DFT results

When In5PSb4 (R3m) is calculated with PET-OMat-S (machine-learned potential), the volume per atom is 34.5 Å³ per atom.
When SnPbCl4 (P2/m) is calculated with rev-vdW-DF2, the volume per atom is 30.5 Å³ per atom.
We ran PBE on InGaN2 (P3m1) and found that its volume per atom is 13.9 Å³ per atom.
When Cr5Te8 (P-3m1) (-1% biaxial strain in the (0001) plane) is calculated with PET-OMat-S (machine-learned potential), the volume per atom is 24.9 Å³ per atom.
We ran PBEsol on Hf2GeSiO8 (I-4) and found that its volume per atom is 9.9 Å³ per atom.
When TaSi3C2Ge2 (P3m1) (at 12 GPa) is calculated with PET-OMAD-S (machine-learned potential), the volume per atom is 13.3 Å³ per atom.
As measured, Cu (Fm-3m) has a volume of 11.79 Å³/atom (293 K, diffraction). When Cu (copper) is calculated with optB86b-vdW, the volume per atom is 11.6 Å³ per atom.
When LiPbFe2F9 (C2/c) is calculated with PBE+U, the volume per atom is 13.8 Å³ per atom.
We ran PBEsol on CuZr (Pm-3m) and found that its volume per atom is 16.9 Å³ per atom.
Measurements on unstrained Mo5Si3 (I4/mcm) find a volume of 14.17 Å³/atom (diffraction). When D8m pentamolybdenum trisilicide (+0.5% biaxial strain in the (001) plane) is calculated with AM05, the volume per atom is 14.1 Å³ per atom.
When SnSiO4 (Pmn21) (-1% biaxial strain in the (001) plane) is calculated with vdW-DF-C09, the volume per atom is 10.0 Å³ per atom.
When Sn5Si6 (C2/c) (at 2 GPa) is calculated with PBE, the volume per atom is 21.9 Å³ per atom.
We ran PBEsol on Si7C4Ge3 (Imm2) (+1.5% biaxial strain in the (001) plane) and found that its volume per atom is 14.3 Å³ per atom.
When WMo3S8 (Pmm2) (+1% biaxial strain in the (010) plane) is calculated with r²SCAN+rVV10, the volume per atom is 18.4 Å³ per atom.
When Ti2Mo2C3Si (P63/mmc) is calculated with PBE, the volume per atom is 11.7 Å³ per atom.
In the lab, ZrO2 (P42/nmc) at ambient pressure shows a volume of 11.13 Å³/atom (diffraction). We ran LDA on tetragonal zirconia (at 6 GPa) and found that its volume per atom is 10.5 Å³ per atom.